Computed values

DFT-PBE run on zinc telluride finished: Poisson's ratio (Hill average) = 0.283, longitudinal speed of sound in a polycrystal = 3.695 km/s, transverse speed of sound in a polycrystal = 2.034 km/s, elastic Debye temperature = 217.4 K [experiment: Poisson's ratio 0.31, longitudinal speed of sound 3.8 km/s (298 K), Debye temperature 225.3 K (from elastic constants, ultrasonic elastic constants at low temperature)]
DFT-PBEsol run on C15 ZrZn2 [Fd-3m] finished: Poisson's ratio (Hill average) = 0.285, longitudinal speed of sound in a polycrystal = 5.069 km/s, transverse speed of sound in a polycrystal = 2.777 km/s, elastic Debye temperature = 365.3 K [experiment: Debye temperature 327 K (cubic Laves phase, MgCu2 type, polycrystal, calorimetric, at 0 K, zero field)]